Simulation summary

Task: estimate the DFT-HSE06 result for Ba2CaSeO6 (Fm-3m).
Answer: volume 13.7 Å³/atom

Task: estimate the DFT-PBEsol result for a nanosheet of ordered Sn0.5Ge0.5S2.
Answer: calculated smallest direct gap 1.124 eV

Q: What does DFT-PBEsol give for TiTaO4 (P21212)?
A: The calculated band gap is 0.00 eV.

Q: What does SCAN+rVV10 give for SnCd2S2Se (I4mm) (-0.75% isotropic strain within the (110) plane)?
A: The density of states within about 0.2 eV of the Fermi level is 0.114 states/eV per atom.

Task: estimate the PET-OMat-S (machine-learned potential) result for NiAu4Cu3 (Pmmm).
Answer: lowest optical phonon at the zone centre (negative if imaginary) 49.38 cm⁻¹

Task: estimate the SCAN result for In2CoNiSn2 (R3m) (+1.6% isotropic strain within the (11-20) plane).
Answer: density of states within about 0.2 eV of the Fermi level 0.562 states/eV per atom

Task: estimate the DFT-r2SCAN result for SrPdCu4 (P-6m2) (+0.75% isotropic strain within the (0001) plane).
Answer: strain normal to the (0001) plane -0.615 %

Q: What does DFT (LDA) give for Hf2CrSi6 (C222)?
A: The calculated band gap is 0.00 eV.

Task: estimate the DFT-PBEsol result for ordered CdPb4Se1.5S0.5Te3 (Pm) (remark: doubtful: the cells may differ in a second way, such as a distortion that only some of them made, so their differences needn't come from the stated change).
Answer: formation energy -0.32 eV/atom

Q: What does rSCAN give for In3Ga2AlP6 (Pm) (remark: doubtful: it includes the strain energy of another functional's geometry)?
A: The formation energy is -0.48 eV/atom.

Q: What does DFT-PBEsol give for TaNbRh6 (P4/mmm) (-3% biaxial strain in the (001) plane)?
A: The density of states within about 0.2 eV of the Fermi level is 0.543 states/eV per atom, the energy relative to the unstrained cell is 42.95 meV/atom and the mean in-plane stress, positive in tension is -16.63 GPa.

Q: What does DFT-r2SCAN give for Mn2Ag2AsS6 (C2/m) (ordered C2/m structure with 56% unlike-atom pairs) (remark: doubtful)?
A: The formation energy is -0.46 eV/atom.

Task: estimate the MACE-MPA-0 (machine-learned potential) result for Mg2LaTaO6 (R3).
Answer: shear modulus (Hill average) 57.58 GPa, Young's modulus (Hill average) 148.4 GPa, elastic constant C11 215.8 GPa, elastic constant C12 93.45 GPa, elastic constant C13 61.93 GPa and elastic constant C33 195.0 GPa

Measurements on unstrained NbCo2Al (Fm-3m) find a saturation moment per atom of 0.3375 μB.
Task: estimate the DFT (LDA) result for Heusler NbCo2Al (Fm-3m) (-1.5% [001] uniaxial strain).
Answer: magnetic moment 0.42 μB/atom

Task: estimate the DFT-r2SCAN result for VCr7 (I4/mmm) (at 4 GPa).
Answer: density of states within about 0.2 eV of the Fermi level 0.533 states/eV per atom

Task: estimate the optB88-vdW result for ordered Zr0.75Ti0.25O2 (I-42m) (+1.6% isotropic strain within the (001) plane) (remark: doubtful).
Answer: electron effective mass 1.49 m_e

Q: What does DFT-PBEsol give for YMnCuAs2 (I-4m2) (remark: not the ground state)?
A: The volume is 16.9 Å³/atom.

When FeCo (phase not stated) is measured, the band gap is 0 eV (metallic, no gap).
Q: What does PBEsol+DMFT give for FeCo (R-3m)?
A: The calculated band gap is 0.00 eV.

Q: What does LAK give for SrSc2FeO6 (R-3)?
A: The magnetic moment is 0.20 μB/atom.

Q: What does DFT-r2SCAN give for Sc2Ag (I4/mmm)?
A: The reflectance at 589 nm is 53.13 %, the refractive index at 589 nm is 1.916, the extinction coefficient at 589 nm is 2.802, the refractive index at 193 nm is 1.872 and the extinction coefficient at 193 nm is 1.633.

Task: estimate the PET-OMAD-S (machine-learned potential) result for ZrGaZn2 (I4/mmm).
Answer: lowest optical phonon at the zone centre (negative if imaginary) 18.47 cm⁻¹

Task: estimate the RS-DDH result for AuTaBr6 (R-3).
Answer: calculated smallest direct gap 1.747 eV

Q: What does DFT-PBEsol give for ordered Cd0.75Hg0.25Se (R3m)?
A: The volume is 28.4 Å³/atom.

Q: What does DFT-HSE06 give for Sc3Ru2Ga (P4/mmm) (-2% isotropic strain within the (001) plane)?
A: The density of states within about 0.2 eV of the Fermi level is 0.379 states/eV per atom, the energy relative to the unstrained cell is 10.79 meV/atom and the mean in-plane stress, positive in tension is -5.325 GPa.

Q: What does MACE-MPA-0 (machine-learned potential) give for PdAg2O (Cmcm) (remark: without LO-TO splitting)?
A: The highest zone-center phonon is 407 cm-1.

Q: What does SOGGA give for RhAu8 (I4/mmm) (-3% [001] uniaxial strain)?
A: The density of states within about 0.2 eV of the Fermi level is 0.534 states/eV per atom, the energy relative to the unstrained cell is 1.539 meV/atom and the uniaxial stress, positive in tension is -0.942 GPa.

Q: What does HSE06+D3 give for La2PbI2 (R-3m) (-0.5% isotropic strain within the (001) plane)?
A: The strain normal to the (001) plane is 0.401 %.

Task: estimate the r2SCAN-L result for ordered Hg0.2Cd0.8S0.4Te0.6 (R3m) (remark: doubtful: the gap is so narrow that the bands may be crossed or inverted).
Answer: calculated band gap 0.02 eV

Q: What does DFT-PBEsol give for Sr2PtAuZn12 (I4/mmm)?
A: The calculated band gap is 0.00 eV.

Task: estimate the EAM (force field) result for Fe3Au5CoNi (Pm).
Answer: shear modulus (Hill average) 44.15 GPa, Young's modulus (Hill average) 121.2 GPa, Poisson's ratio (Hill average) 0.372, longitudinal speed of sound in a polycrystal 3.814 km/s, transverse speed of sound in a polycrystal 1.719 km/s and elastic Debye temperature 238.8 K

Q: What does DFT-r2SCAN give for Hg2Mg4SeTe5 (P3m1)?
A: The calculated smallest direct gap is 0.602 eV.

Experiment gives unstrained ZnAl2O4 (Fd-3m) a volume of 9.44 Å³/atom (diffraction).
Q: What does DFT-r2SCAN give for gahnite (ZnAl2O4) (+1.2% isotropic strain within the (111) plane)?
A: The volume is 9.6 Å³/atom.